{"formula": "ordered Zr0.5Hf0.5O2 (100)", "sg": "I-4m2", "case": "6.0 Å thick", "xc": "hybrid DFT (HSE06)", "computed Eg (direct) [eV]": 5.502}
{"formula": "BaSnS2", "case": "(010)-cut slab, thickness ≈ 12 Å, Sr substituted for the outermost Ba", "xc": "r2SCAN+rVV10", "computed Eg (direct) [eV]": 2.100}
{"formula": "ordered Cd0.5Zn0.5Te (11-20)", "sg": "P3m1", "case": "9.0 Å thick", "xc": "GLLB-SC", "computed Eg (direct) [eV]": 2.891}
{"formula": "SnSSe", "sg": "C2/m", "xc": "hybrid DFT (HSE06)", "computed Eg (direct) [eV]": 1.712}
{"formula": "SbBr3", "sg": "C2/m", "case": "atomically thin sheet, number of layers: 1", "xc": "hybrid DFT (HSE06)", "computed Eg (direct) [eV]": 3.393}
{"formula": "SnO2 (0001)", "sg": "P3221", "case": "6.4 Å thick", "xc": "DFT-LDA", "computed Eg (direct) [eV]": 1.574, "expt.": "SnO2 (P42/mnm): band gap = 3.6 eV (n-type)"}
{"formula": "Ge5SiAsP5", "sg": "Cm", "case": "sheet, 1 layer", "xc": "HSE06@PBE", "computed Eg (direct) [eV]": 2.413}
{"formula": "orthorhombic Bi2Se3", "sg": "Pnma", "case": "sheet, 1 layer", "xc": "r2SCAN+D4", "computed Eg (direct) [eV]": 1.540, "expt.": "Bi2Se3 (tetradymite-type layered, R-3m): optical gap = 0.52 eV (few layers, film, 6 layers, optical absorption)"}
{"formula": "Zn3CdCl8", "sg": "R-3m", "case": "sheet, 1 layer", "xc": "HSE06@PBE", "computed Eg (direct) [eV]": 5.776}
{"formula": "HgCd2S2Se", "sg": "P3m1", "xc": "hybrid DFT (HSE06)", "computed Eg (direct) [eV]": 0.972}
{"formula": "GaS", "sg": "R3m", "case": "sheet, 1 layer", "xc": "DFT-LDA", "computed Eg (direct) [eV]": 2.603, "expt.": "bulk GaS (P63/mmc): smallest direct gap = 3.05 eV"}
{"formula": "SnGe2SSe2 (11-20)", "sg": "P3m1", "case": "5.9 Å thick", "xc": "HSE03", "computed Eg (direct) [eV]": 0.912}
{"formula": "cubic CdF2", "xc": "GLLB-SC", "computed Eg (direct) [eV]": 6.463, "expt.": "smallest direct gap = 8.4 eV"}
{"formula": "BN", "sg": "Fmm2", "case": "atomically thin sheet, 2 layers thick", "xc": "HSE06@PBE", "computed Eg (direct) [eV]": 5.753, "expt.": "BN (hexagonal (layered), P63/mmc): smallest direct gap = 6.42 eV (film, 300 K, photocurrent excitation spectroscopy)"}
{"formula": "CuPt-ordered Ga0.5Al0.5As (11-20)", "sg": "R3m", "case": "18.0 Å thick", "xc": "PW91", "computed Eg (direct) [eV]": 1.129}
{"formula": "ordered Mg0.5Zn0.5Te (11-20)", "sg": "R3m", "case": "4.4 Å thick", "xc": "HSE06@PBE", "computed Eg (direct) [eV]": 3.401}